compound & symmetry & case & experiment & theory & remark & result \\
\hline
tetragonal Ba₂O₆TiZr & P4mm & neutral Ba vacancy (V_Ba), 30-atom cell & undoped Ba2O6TiZr (alloy, Pm-3m): band gap = 3.3 eV (diffuse reflectance) & HSE06 & - & theoretical maximum gap around the Fermi energy 3.068 eV; theoretical highest occupied to lowest unoccupied eigenvalue gap 0.000 eV; cell spin magnetic moment 2 μ_B; largest atomic spin magnetic moment 0.326 μ_B \\
rhombohedral CdCl₆Sn & R3̄ & - & - & HSE06 & - & theoretical maximum gap around the Fermi energy 3.282 eV; theoretical highest occupied to lowest unoccupied eigenvalue gap 3.282 eV \\
Ruddlesden–Popper Sr3Ti2O7 & I4/mmm & Ba substituting for Sr (12-fold site), 1 in 6 & undoped Sr3Ti2O7 (layered perovskite, I4/mmm): band gap = 3.2 eV & B1WC & - & theoretical maximum gap around the Fermi energy 3.242 eV; theoretical highest occupied to lowest unoccupied eigenvalue gap 3.242 eV \\
orthorhombic FrHO & Cmc2₁ & - & - & HSE06 & - & theoretical maximum gap around the Fermi energy 4.311 eV; theoretical highest occupied to lowest unoccupied eigenvalue gap 4.311 eV \\
orthorhombic BaO₁₆Sr₁₁Ti₂ & Pmmm & - & - & HSE06 & - & theoretical maximum gap around the Fermi energy 4.283 eV; theoretical highest occupied to lowest unoccupied eigenvalue gap 4.283 eV \\
triclinic FH₄MnO₅P & P1̄ & neutral H vacancy (V_H) (site 4 of 4), 24-atom cell & - & PBE0-1/3 & doubtful & theoretical maximum gap around the Fermi energy 4.017 eV \\
stannite Ag₂CdGeSe₄ & I4̄2m & Pb-on-Ag substitution (Pb_Ag), 1 in 10 & - & mBEEF & - & theoretical maximum gap around the Fermi energy 0.531 eV; theoretical highest occupied to lowest unoccupied eigenvalue gap 0.000 eV \\
rhombohedral RbScTe₂ & R3̄m & - & - & HSE06 & - & theoretical maximum gap around the Fermi energy 1.638 eV; theoretical highest occupied to lowest unoccupied eigenvalue gap 1.638 eV \\
Ag4TeO4S & P213 & Se substituting for S, 1 in 4 & - & r2SCAN+rVV10 & - & theoretical maximum gap around the Fermi energy 1.253 eV; theoretical highest occupied to lowest unoccupied eigenvalue gap 1.253 eV \\
monoclinic Cd₃PbS₄ & Cm & - & - & HSE06 & - & theoretical maximum gap around the Fermi energy 2.182 eV; theoretical highest occupied to lowest unoccupied eigenvalue gap 2.182 eV \\
KAgCl3 & C2/c & neutral Cl vacancy (2-fold site), 30-atom cell & - & PBE0-1/3 & doubtful: the moment doesn't fit the electron count, so bands are partly filled on this k-mesh & theoretical maximum gap around the Fermi energy 2.714 eV; theoretical highest occupied to lowest unoccupied eigenvalue gap 0.000 eV; cell spin magnetic moment 2.001 μ_B; largest atomic spin magnetic moment 0.264 μ_B \\
trigonal AlGa₄N₆Sc & P3m1 & neutral Sc antisite on the Ga site (Sc_Ga) (site 1 of 4), 36-atom cell & - & GW (G₀W₀@r2SCAN) & - & theoretical maximum gap around the Fermi energy 3.861 eV; theoretical highest occupied to lowest unoccupied eigenvalue gap 3.861 eV \\
thortveitite-type indium disilicate & - & W-on-Si substitution (W_Si), 1 in 6 & - & HSE06 & - & theoretical maximum gap around the Fermi energy 3.567 eV; theoretical highest occupied to lowest unoccupied eigenvalue gap 0.298 eV; cell spin magnetic moment 2 μ_B; largest atomic spin magnetic moment 1.422 μ_B \\
MgIn2GeO6 & R3 & neutral O vacancy (site 1 of 2), 40-atom cell & - & HSE06 & - & theoretical maximum gap around the Fermi energy 2.269 eV; theoretical highest occupied to lowest unoccupied eigenvalue gap 2.269 eV \\
double perovskite Ba₂MgO₆U & - & In-on-Mg substitution (In_Mg), 1 in 4 & - & DSH & doubtful & theoretical maximum gap around the Fermi energy 3.593 eV \\
monoclinic GeLi₂S₄Sn & Cm & Sb-on-Ge substitution (Sb_Ge), 1 in 4 & - & r2SCAN & - & theoretical maximum gap around the Fermi energy 0.669 eV; theoretical highest occupied to lowest unoccupied eigenvalue gap 0.448 eV \\